* ZnCN2 [I-42d]: evGW0 computed band gap 5.94 eV [measured: band gap 4.32 eV (indirect gap)]